Calculated properties

formula; symmetry; system; method; result; measured
ordered In0.8Al0.2As0.2P0.8; Cm; -; SCAN; "calculated widest gap near the Fermi level 0.844 eV; calculated gap between filled and empty levels 0.844 eV"; -
WSSe; P-6m2; neutral S monovacancy (V_S) (site 2 of 2), calculated in a cell of 48 atoms; r2SCAN+D3(BJ); "calculated widest gap near the Fermi level 0.395 eV; calculated gap between filled and empty levels 0.395 eV"; WSSe (P3m1): optical gap 1.9 eV (film, 1 layer, 0 K, photoluminescence)
Hf3Ge3N8; Imm2; -; PBEsol; "calculated widest gap near the Fermi level 0.801 eV; calculated gap between filled and empty levels 0.801 eV"; -
W3MoS5Se3; Cm; As substituting for Se (site 1 of 3), 1 in 6; GFN1-xTB (tight binding); "calculated widest gap near the Fermi level 0.914 eV; calculated gap between filled and empty levels 0.000 eV"; -
ordered Ge0.1Si0.9; R3m; neutral Ge-on-Si antisite defect (Ge_Si) (site 7 of 9), calculated in a cell of 40 atoms; PBE0@PBE; "calculated widest gap near the Fermi level 1.708 eV; calculated gap between filled and empty levels 1.708 eV"; -
ordered In0.5Ga0.5AlO3; R3; substitutional Cd on the Al site (Cd_Al) (site 1 of 2), substitution level 1/8; PBE; "calculated widest gap near the Fermi level 2.352 eV; calculated gap between filled and empty levels 0.000 eV"; -
ordered Ga0.5Al0.5P0.5Sb0.5; Cm; neutral P-on-Sb antisite defect (P_Sb), -1.5% biaxial epitaxial strain on (10-10) (ordered-phase indexing), 36-atom simulation cell; HSE06@PBE; "calculated widest gap near the Fermi level 0.969 eV; calculated gap between filled and empty levels 0.969 eV"; -
Si (silicon); I4_1/amd; substitutional Ga (Ga_Si), 1-in-54 doping, with +1% equibiaxial strain parallel to (001); r2SCAN; "calculated widest gap near the Fermi level 0.523 eV; calculated gap between filled and empty levels 0.000 eV"; undoped Si (Fd-3m): band gap 1.1 eV (bulk)
GeSi5; P2/m; -; PBE; "calculated widest gap near the Fermi level 0.571 eV; calculated gap between filled and empty levels 0.571 eV"; -
ordered AlP0.6Sb0.4; R3m; -; LDA; "calculated widest gap near the Fermi level 0.370 eV; calculated gap between filled and empty levels 0.370 eV"; -
SnGeO4; Pnc2; neutral Ge vacancy, 24-atom cell; HSE06; "calculated widest gap near the Fermi level 1.426 eV; calculated gap between filled and empty levels 1.179 eV; net spin moment of the cell 4 μB; largest spin moment on one atom 0.669 μB"; -
kesterite-type copper zinc silicon selenide; -; -; r2SCAN+D3(BJ)-ATM; "calculated widest gap near the Fermi level 1.184 eV; calculated gap between filled and empty levels 1.184 eV"; Cu2ZnSiSe4 (orthorhombic, wurtzite-derived, Pmn21): band gap 2.2 eV